Calculated properties

According to PBEsol, orthorhombic Na₂SiO₃ (Cmc2₁, #36) ((010)-plane biaxial strain: +1.2%) has a volume of 13.1 Å³/atom. As measured, unstrained Na2SiO3 (Cmc21) has a volume of 12.58 Å³/atom (diffraction). According to MACE-MPA-0 (machine-learned potential), InGa2P3 (I-4m2) (-3.6% uniaxial strain along [100]) has a volume of 22.4 Å³/atom. At the r2SCAN level, orthorhombic ordered GeS₀.₂Se₀.₈ (Immm, #71) shows a volume of 21.6 Å³/atom. According to PET-OMat-S (machine-learned potential), NiAs-type PtSn (P63/mmc) (+2% uniaxial strain along [11-20]) has a volume of 20.9 Å³/atom. In the lab, unstrained PtSn (P63/mmc) shows a volume of 19.91 Å³/atom (diffraction). At the PET-OMat-S (machine-learned potential) level, RuNiAl2 (Pmmm) (P4/mmm order with 33% unlike pairs) shows a volume of 12.9 Å³/atom. According to PET-OMAD-S (machine-learned potential), rhombohedral ordered In₀.₄Ga₀.₆P (R3m, #160) (at 2 gigapascals) has a volume of 21.6 Å³/atom. At the PBE level, Mg5Cd2O7 (I4/mmm) (+3% biaxial strain in the (001) plane) shows a volume of 11.4 Å³/atom. At the SevenNet-l3i5 (machine-learned potential) level, tetragonal SrSc₂ZrO₆ (I4̄2m, #121) shows a volume of 12.8 Å³/atom. At the PBE level, monoclinic ordered Ga₀.₇₅Al₀.₂₅P₀.₂₅As₀.₇₅ (Cm, #8) shows a volume of 22.9 Å³/atom. At the LDA level, orthorhombic Fe₅Co₆Pt (Pmmm, #47) shows a volume of 10.9 Å³/atom. According to WC, CsAuCuBr3 (Ama2) has a volume of 28.6 Å³/atom. According to PET-OMat-S (machine-learned potential), Co10Rh5Ni (Pm) has a volume of 12.0 Å³/atom. At the PBE level, HfTi3NbN5 (R3m) shows a volume of 10.3 Å³/atom. At the r2SCAN+D4 level, trigonal CuGaO₂ (P3m1, #156) shows a volume of 11.8 Å³/atom. Experimentally, CuGaO2 (R-3m) has a volume of 11.32 Å³/atom (diffraction). According to PBE, C15 Mg₂La has a volume of 28.2 Å³/atom. Experimentally, it has a volume of 28.14 Å³/atom (diffraction). According to rev-vdW-DF2, orthorhombic Si₅C₇ (Amm2, #38) (at 1.5 gigapascals) has a volume of 12.6 Å³/atom.